Calculated properties

crystal, symmetry, system, functional, remark, computed band-gap energy [eV], expt.
Bi2Ca2O7, Imma, -, r2SCAN meta-GGA, -, 1.0, -
Cu4Mg3LiSb4, P-43m, -, r2SCAN meta-GGA, -, 0.0, -
MoNa4O5, P-1, -, HSE06 hybrid DFT, -, 4.4, -
Mg6Pd5HfBr36, P321, -, HSEsol, -, 2.2, -
Tl2Rh4Mg3H, I4/mmm, -, DFT (PBEsol), -, 0.0, -
CdBe3Te4, I-42m, -, DD-r2SCANH with spin-orbit coupling, -, 2.8, -
ZnMgSiO4, Pnma, -, HSE06 hybrid DFT, -, 5.2, -
WLaN3, Pna21, -, HSE06 hybrid DFT, -, 1.8, WLaN3 (R3c): band gap 1.2 eV (powder)
GaScO3, Pna21, -, r2SCAN meta-GGA, -, 4.3, -
Bi3CuZr2, P-4m2, -, r2SCAN meta-GGA, -, 0.0, -
SnCs2Te3, C2/m, -, HSE06 hybrid DFT, -, 1.7, -
Pt2ThNd2, R-3, -, r2SCAN meta-GGA, 4f levels left out, 0.0, -
ordered CdTe0.8Se0.2, P3m1, -, HSE06 hybrid DFT, -, 1.2, "CdTe0.8Se0.2 (alloy, F-43m): band gap 1.43 eV (photoluminescence)"
Zr3N4, C2/m, -, HSE06 hybrid DFT, -, 1.7, Zr3N4 (phase not stated): band gap 2.2 eV (approximate value)
ZnIr2Ru3Si4, C2/m, -, r2SCAN meta-GGA, -, 0.0, -
Ti2FeO5, Cmcm, -, HSE06 hybrid DFT, -, 1.8, -
Ga2ZnIr, P42/mnm, -, HSE06 hybrid DFT, -, 0.0, -
ZnSeO4, Pnma, -, HSE06 hybrid DFT, -, 4.5, -
HfGe2F8, C2/m, -, r2SCAN+rVV10, -, 5.2, -
ordered Sc0.25Ga0.75N, Pmn21, -, HSE06 hybrid DFT, -, 3.8, -
Ni3La2, P21/c, no spin, r2SCAN meta-GGA, -, 0.0, -
Fe15Mn40B, P1, -, r2SCAN meta-GGA, -, 0.0, -
CoMg2LiAs2, P-4m2, -, r2SCAN+rVV10, -, 0.0, -
NdLi3OTeSe, P4/nmm, -, HSE06 hybrid DFT, 4f levels left out, 2.7, -